DFT results

Within GFN1-xTB (tight binding), TaMo3Se8 [P-6m2] (+0.8% biaxial strain in the (0001) plane) (remark: doubtful: it relaxed to a cell whose proportions differ from the given one's by over 8%) is found to have an average volume per atom of 20.1 Å3/atom. BeZn3Te3S [R3m] was studied in DFT-PBEsol, where its average volume per atom equals 24.1 Å3/atom. Within r2SCAN+D3(BJ), Ga6P2BiSb3 [P3m1] is found to have an average volume per atom of 26.0 Å3/atom. CsLaPb2O6 [P4/mmm] was studied in DFT-r2SCAN, where its average volume per atom equals 15.7 Å3/atom. Ta4Re [I4/m] (at 15 GPa) was studied in PET-OMAD-S (machine-learned potential), where its average volume per atom equals 15.9 Å3/atom. ZrFe2Ge [Fm-3m] was studied in DFT-PBEsol, where its average volume per atom equals 13.1 Å3/atom. Within HSE06+D3(BJ), C28H30O2S2 [P-1] (at 1.5 GPa) is found to have an average volume per atom of 8.5 Å3/atom. As measured, C28H30O2S2 (P-1) at ambient pressure has a volume of 9.95 Å³/atom (293 K, diffraction). BaMn2Pb2 [I4/mmm] was studied in DFT-r2SCAN, where its average volume per atom equals 28.3 Å3/atom. Within DFT-PBEsol, Cd5HgS3Te3 [Cm] (-0.8% biaxial strain in the (001) plane) is found to have an average volume per atom of 29.1 Å3/atom. Within DFT-r2SCAN, Zr5N4 [R-3m] (at 15 GPa) is found to have an average volume per atom of 12.6 Å3/atom. Within rVV10, FeNbF6 [Fm-3m] is found to have an average volume per atom of 16.6 Å3/atom. When FeNbF6 (R-3) is measured, the volume is 14.92 Å³/atom (diffraction). Hf2CAs [P6_3/mmc] was studied in HISS, where its average volume per atom equals 15.7 Å3/atom. V2MoSi2 [P4/mbm] was studied in DFT-r2SCAN, where its average volume per atom equals 13.4 Å3/atom. C8H9BrN2O3 [P-1] was studied in HSE06+D3, where its average volume per atom equals 10.7 Å3/atom. Experiment gives it a volume of 10.96 Å³/atom (298 K, diffraction). Within HSE06+D3, TeSO4 [C2/c] (at 2 GPa) is found to have an average volume per atom of 17.2 Å3/atom. MgAu2F12 [P-4m2] (at 2 GPa) was studied in PET-OMat-S+D3(BJ) (machine-learned potential), where its average volume per atom equals 14.6 Å3/atom. Mg5S2SeTe2 [Cm] was studied in BLYP+D3(BJ), where its average volume per atom equals 26.6 Å3/atom. Y4SnWS2 [P2/m] was studied in HSE03, where its average volume per atom equals 23.6 Å3/atom. Within DFT-r2SCAN, VCoGe2 [P4/nmm] (+1% biaxial strain in the (001) plane) is found to have an average volume per atom of 13.6 Å3/atom. C6H8N3O5Re [P-1] was studied in rVV10, where its average volume per atom equals 10.1 Å3/atom. In experiments on it, the volume is 10.56 Å³/atom (292 K, diffraction). Within PET-MAD-S 1.6 (machine-learned potential), Mg2SSe [P4/mmm] is found to have an average volume per atom of 19.1 Å3/atom. CsKVF2Br4 [I-4m2] was studied in DFT-PBEsol, where its average volume per atom equals 29.6 Å3/atom. Within GAM, RuCo2NiAl2 [P3m1] (remark: doubtful) is found to have an average volume per atom of 12.1 Å3/atom. Within DFT-r2SCAN, CuAgSbO3 [Pc] is found to have an average volume per atom of 13.5 Å3/atom. Within DFT-r2SCAN, Sc3Ni2Si4 [C2/m] is found to have an average volume per atom of 15.5 Å3/atom. WCoPt2 [I4/mmm] (spins alternating (110) planes) was studied in DFT-PBEsol, where its average volume per atom equals 13.8 Å3/atom. CdI2-type nickel dioxide (+3% uniaxial strain along [0001]) was studied in optB86b-vdW (remark: doubtful: it relaxed to a cell whose proportions differ from the given one's by over 8%), where its average volume per atom equals 10.1 Å3/atom. HfAl2F8 [C2/m] (-2% biaxial strain in the (010) plane) was studied in DFT-PBEsol, where its average volume per atom equals 13.2 Å3/atom. Within DFT-PBEsol, ZnAl2GeN4 [I-42m] is found to have an average volume per atom of 10.9 Å3/atom. Within DFT (LDA), PtCu2Al4 [C2/m] is found to have an average volume per atom of 13.6 Å3/atom. IrAlF6 [R-3] was studied in SevenNet-0 (machine-learned potential), where its average volume per atom equals 12.3 Å3/atom. Within rev-vdW-DF2, COS (carbon oxysulfide) [R3m] (+2% biaxial strain in the (10-10) plane) is found to have an average volume per atom of 21.7 Å3/atom.